How well do first-principles methods describe C4H11AuBIN2 (P-1)?

Volume: calculated: r2SCAN+rVV10 11.38 Å³/atom | measured: 11.97 Å³/atom (120 K, diffraction)